AlAs (aluminum arsenide) (space group I4/mmm, no. 139) by GFN1-xTB (tight binding) => volume 16.5 Å³/atom; vs experimental value: AlAs (F-43m): volume 22.67 Å³/atom (diffraction)